formula, symmetry, case, theory, remark, result, measured
B20 CoGe, "P2₁3, No. 198", "substitutional Si on the Ge site, 1 in 16", DFT-PBE, -, substitution energy E_sub -0.7 eV, -
NiPtSi₂, "Pmn2₁, No. 31", "(100) facet, 5.2 Å film", DFT (LDA), -, D(E) averaged from about 0.2 eV below to about 0.2 eV above EF 0.428 states/eV per atom, -
In5AlP6, P-4m2, "neutral In-on-P antisite (site 3 of 3), 24-atom cell", DFT-PBEsol, doubtful, total spin moment ms of the cell 0.223 Bohr magnetons; maximum local spin moment 0.037 Bohr magnetons, -
Ga₅W₂, -, "(100) film, about 14 Å thick, with Al for the outermost Ga", r²SCAN+rVV10, -, electron work function 4.6 eV, -
spinel CdY₂Se₄, -, -, MACE-MPA-0+D3(BJ) (machine-learned potential), -, heat of formation -1.5 eV per atom, -
CuIr, "R3̄m, No. 166", "(112̄0) facet, 6.7 Å film", DFT-r2SCAN, -, nearest-neighbor distance averaged over all atoms 2.551 Å; separation of the film's two opposite outermost atomic planes 5.249 Å; minimum interatomic distance 2.539 Å, -
GaS, "R3̄m, No. 166", under +2.4% of biaxial strain in the (0001) plane, PBE+D3(BJ), -, calculated width of the largest electronic gap close to EF 0.814 eV; calculated E_gap (HOMO-LUMO) 0.814 eV, "GaS (3-layer polytype, R-3m): band gap = 2.55 eV (film, room-temperature photoluminescence)"
CuCo₉, "Amm2, No. 38", -, DFT-PBE, -, unit cell dimension a 4.045 Å; b lattice parameter 12.51 Å; c lattice constant 4.330 Å; calculated density 9.006 g/cc; nearest-neighbor distance averaged over all atoms 2.479 Å; minimum interatomic distance 2.475 Å, -
Sn₂BiLiO₆, "R3, No. 146", "substitutional Zn on the Bi site, 1 in 4", DFT-PBE, -, unit cell dimension a 5.469 Å; c lattice constant 15.45 Å; mean dopant-site bond length (CN = 3) 2.026 Å; lattice volume change on a per-atom basis -5.323 %, -
Nb2CN, P3m1, -, SCAN, -, D(E) averaged from about 0.4 eV below to about 0.4 eV above EF 0.384 states/eV per atom, -
wurtzite CdO, "P6₃mc, No. 186", "(112̄0) facet, 7.3 Å film", DFT (LDA), -, CBM depth below vacuum 5.6 eV, -
half-Heusler BiCuMg, "F4̄3m, No. 216", "(110) facet, 9.0 Å film", PBE+D3(BJ), -, electron work function 3.9 eV, -
InS, "P6₃/mmc, No. 194", "sheet, 4 layers", PBE+D3(BJ), -, nearest-neighbor distance averaged over all atoms 2.533 Å; thickness between the outermost atoms 29.39 Å; average interlayer distance d 8.071 Å, -
ordered Sn₀.₂₅Ge₀.₅Si₀.₂₅, "Cm, No. 8", -, DFT-PBE, -, volume 26 Å³/atom, -
ordered Sc₀.₅Al₀.₅N, "P4/mmm, No. 123", "(110) facet, 17.2 Å film", DFT-PBE, -, ionization energy 3.6 eV, -
ordered Nb₀.₅Ta₀.₅O₂, "Cm, No. 8", -, SevenNet-l3i5 (machine-learned potential), doubtful: it includes the strain energy of another functional's geometry, heat of formation -2.2 eV per atom, -